Computed values

We ran r2SCAN+rVV10 on MoSi2 [Cmcm, No. 63] and found that its volume is 13.5 Å³ per atom. Experimentally, MoSi2 (I4/mmm) has a volume of 13.42 Å³/atom (diffraction). When Na4Cl3Br [Pm-3m, No. 221] is calculated with DD-r2SCANH, the theoretical band gap is 8.40 eV. When PbSnTl2Se3 [Cm, No. 8] is calculated with DFT (r2SCAN) (remark: without LO-TO splitting), the highest zone-center phonon is 173 cm⁻¹. When InTl3La6 [Pmm2, No. 25] is calculated with DFT (PBEsol) (remark: doubtful), the density of states within about 0.2 eV of the Fermi level is 1.002 states/eV per atom. When MnVF6 [R-3, No. 148] is calculated with r2SCAN+rVV10 (remark: not the ground state), the volume is 12.3 Å³ per atom. When Zn2MgMo [P4/mmm, No. 123] is calculated with DFT (r2SCAN), the density of states within about 0.2 eV of the Fermi level is 0.472 states/eV per atom, the mean Fermi velocity is 5.673 10⁵ m/s, the Drude plasma energy (mean over directions) is 5.809 eV, the Drude plasma energy (in the basal plane) is 6.305 eV, the Drude plasma energy (along c) is 4.662 eV and the resistivity times mean free path, ρλ (mean over directions) is 10.04 10⁻¹⁶ Ω m². When AgYAs [P63/mmc, No. 194] is calculated with DFT (r2SCAN), the lowest optical phonon at the zone centre (negative if imaginary) is 58.19 cm⁻¹. When AlWNb [Imma, No. 74] is calculated with HSE12s+SOC, the density of states within about 0.4 eV of the Fermi level is 0.422 states/eV per atom.